Calculated properties

PET-OMAD-S (machine-learned potential) predicts that cubic Pd$_{2}$AgBi (Fm$\bar{3}$m) has a bulk modulus B$_{0}$ of 124 GPa.
Measurements on unstrained BiPO4 (P21/c) find a band gap of 3.92 eV (powder, diffuse reflectance). PBE+D3(BJ) predicts that BiPO4 (P21/c) (on the lattice of BiAsO4) has a theoretical VBM–CBM gap of 3.52 eV.
PBE predicts that rhombohedral Mg$_{2}$ZrVS$_{6}$ (R3) has a magnetic moment per atom of 0.10 μ_B/atom.
PBE gives rhombohedral Cr$_{3}$FeSi$_{4}$ (R3) ((0001)-plane biaxial strain: +3.6%) a density of states N(E) averaged over approximately E$_{F}$ ± 0.2 eV of 0.788 states/eV per atom, a spin polarization around the Fermi energy of -9.43 %, a largest local spin magnetic moment μ$_{spin}$ of 0.943 μ_B and a ⟨σ$_{∥}$⟩ (tension positive) of 12.27 GPa.
EAM (force field) gives CoAu2Cu (C2/m) (remark: without LO-TO splitting) an ω$_{max}$(Γ) of 208 cm^-1.
r2SCAN+rVV10 predicts that a 2D slab of Ge$_{4}$S$_{3}$Se (in the unit cell of Sn$_{4}$S$_{3}$Se) has a valence band maximum below the vacuum level of 5.45 eV.
MACE-MPA-0 (machine-learned potential) predicts that orthorhombic BeZn$_{2}$ (Amm2) has an enthalpy of formation of 0.15 eV atom⁻¹.
Experimentally, LiAlO2 (P41212) has a volume of 10.52 Å³/atom (diffraction). rigid-ion Morse (force field) predicts that α-LiAlO$_{2}$ has a mean atomic volume of 7.9 Å³ per atom.